DFT-PBEsol run on rock-salt ZrN, Ti atom occupying a Zr lattice site, 1 in 16 finished: density of states within about 0.4 eV of the Fermi level = 0.320 states/eV per atom
DFT (r2SCAN) run on K3Sb in P63/mmc finished: volume = 43.1 Å³ per atom [measured: volume = 42.02 Å³/atom (diffraction)]
PW91 run on wurtzite InN, (11-20) surface plane, 9.0 Å film finished: electron affinity = 5.03 eV [measured: InN (P63mc): electron affinity = 5.8 eV (approximate)]
DFT-PBEsol run on zinc-blende GaAs in F-43m, (110) surface, 18.1 Å film finished: surface energy = 0.69 J/m² [measured: surface energy = 0.87 J/m² ((110) face, fracture energy, fracture experiments)]
SevenNet-l3i5 (machine-learned potential) run on MgZn4O5 in R3m finished: elastic constant C44 = 34.80 GPa, Poisson's ratio (Hill average) = 0.358
DFT (LDA) run on ordered InTe0.5Se0.5 in R3m, rhombohedral, 2D form, 2 layers (remark: doubtful) finished: electron affinity = 4.49 eV
revTPSS run on ordered Hf2.5Zr1.5CN3 in Pm, monoclinic (remark: doubtful: it includes the strain energy of another functional's geometry) finished: energy of mixing from Hf4CN3 and Zr4CN3 in the R-3m structure = 4.828 meV/atom
PBE+D3(BJ) run on Ti4SSe7 in Pm finished: lattice constant a = 5.946 Å, lattice constant b = 3.435 Å, lattice constant c = 12.21 Å
r2SCAN+rVV10 run on Pt3Se4Te2 in C2/m, monoclinic finished: density of states within about 0.2 eV of the Fermi level = 0.221 states/eV per atom
rev-vdW-DF2 run on SnSb2Te4 in R-3m, rhombohedral, 2D form, 2 layers finished: electron affinity = 4.52 eV
DFT-PBEsol run on HfZrTiGeO8 in Pmmm (remark: doubtful: it includes the strain energy of another functional's geometry) finished: energy of mixing from Hf2TiGeO8 and Zr2TiGeO8 in the Pmmm structure = -0.021 meV/atom
revPBE run on fcc Ag, (110) surface plane, 7.1 Å film (remark: doubtful: it includes the strain energy of another functional's geometry) finished: surface energy = 0.68 J/m² [measured: Ag (Fm-3m): mean surface energy = 1.14 J/m² (crystal-vapor)]
DFT-PBE run on bcc Nb, (111) surface plane, 5.6 Å film finished: density of states within about 0.2 eV of the Fermi level = 0.829 states/eV per atom
HSE03 run on AlGa2B3N6 in Cm, (010) surface, 12.9 Å film (remark: doubtful: the cells may differ in a second way, such as a distortion that only some of them made, so their differences needn't come from the stated change) finished: ionization potential = 5.43 eV
PET-OMat-S (machine-learned potential) run on MnFe2Ni3 in Pmmm, orthorhombic, (110) surface plane, 6.1 Å film finished: surface energy = 2.04 J/m²
DFT (r2SCAN) run on Pb4SnTe5 in R-3m, (11-20) surface, 9.1 Å film finished: electron affinity = 3.77 eV
PBE+D3 run on InGaNAs in R3m, rhombohedral (remark: doubtful: it includes the strain energy of another functional's geometry) finished: energy of formation = 0.16 eV per atom
SCAN run on HgZnSeTe in P3m1 (remark: doubtful: it includes the strain energy of another functional's geometry) finished: energy of formation = -0.36 eV per atom
DFT-PBE run on TaSn2S3Se3, neutral Se vacancy defect (site 1 of 3) in a sheet, 27-atom cell finished: height between the outermost atoms = 3.537 Å, mean outward shift of the defect site's first shell of neighbours = 0.051 Å, largest shift of a host atom = 0.663 Å
DFT-PBE run on Si7Ge in Cm, neutral Ge-on-Si antisite (site 7 of 7), 32-atom cell, Si-rich finished: defect formation energy = -0.17 eV
DFT (r2SCAN) run on PtNiAl2 in I4/mmm, tetragonal, (100) surface plane, 8.3 Å film finished: surface energy = 1.44 J/m²
DFT (r2SCAN) run on SnSi3Ge4 in P-43m finished: shear modulus (Hill average) = 54.20 GPa, Young's modulus (Hill average) = 131.1 GPa, energy of mixing from SiGe and SnGe in the F-43m structure = 42.24 meV/atom, Poisson's ratio (Hill average) = 0.210, Vickers hardness (empirical estimate) = 8.184 GPa, longitudinal speed of sound in a polycrystal = 5.753 km/s
PBE+D3 run on InGaS2 in R3m, sheet, 1 layer finished: calculated smallest direct gap = 2.017 eV
DFT-PBEsol run on ordered CoGe0.5Si0.5 in P21, monoclinic finished: shortest distance between two atoms = 2.304 Å